First-principles data

Compound	Symmetry	Case	experimental value	Theory	Remark	Cell volume per atom [A^3/atom]
Ir3SnPb2	R32	-	-	r2SCAN+SOC	-	20.5
RbScO2	P63/mmc	at 6 GPa	RbScO2 (P63/mmc) at ambient pressure: volume = 14.63 Å³/atom (diffraction)	HSE06	-	13.9
Sr2IrH5	I4mm	+3.6% uniaxial strain along [001]	-	PET-OMAD-S (machine-learned potential)	-	13.6
Cd2SnSiAs4	I-42m	-	-	PET-MAD-S 1.6 (machine-learned potential)	-	26.2
Ta3Ag2	Fmmm	-	-	SOGGA	-	17.0
CsCl-type ruthenium monosilicide	Pm-3m	-	-	r2SCAN	-	12.4
Li3GaI4	I4/mmm	-	-	LDA	-	26.8
CaCu2SiSe4	I-42m	-	-	PBEsol	-	22.6
Y4PAsBi2	P2/m	-	-	PET-OMat-S (machine-learned potential)	-	27.5
GeO	P63mc	-	-	r2SCAN+rVV10+SOC	-	15.7
K2SrO2	P-3m1	-	-	PBEsol	doubtful	22.3
Nb5Ge	Cmmm	-	-	PET-OMat-S (machine-learned potential)	-	17.8
YPdZnGe2	I-4m2	-	-	PBEsol	-	17.6
Mg2HgO3	R-3m	-	-	HSE06	-	11.8
MgAu2ZnIn	P3m1	-	-	PBEsol	-	19.2
TiTa2V3N6	P3m1	-	-	OFR2	-	9.5
Pt6SiGe3	C2/m	-	-	HSE06	-	15.7
La2HfO5	C2/c	-	-	SevenNet-0 (machine-learned potential)	-	15.4
In2Al2P3As	R3m	-	-	PET-OMat-S+D3(BJ) (machine-learned potential)	-	23.4
NaAgIn2Se3Te	P1	-	-	SevenNet-l3i5 (machine-learned potential)	-	31.8
delafossite silver aluminium oxide	R-3m	+1.6% biaxial strain in the (10-10) plane	unstrained AgAlO2 (P63/mmc): volume = 11.09 Å³/atom (diffraction)	HSE06	-	11.3
LaPdGeN	P4/nmm	-	-	r2SCAN	-	17.6
ordered SrSe0.5Te0.5	P4/nmm	-	-	r2SCAN	-	39.8
In2AlGaAs2Sb2	Pm	-1.5% biaxial strain in the (001) plane	-	PET-OMAD-S (machine-learned potential)	-	27.8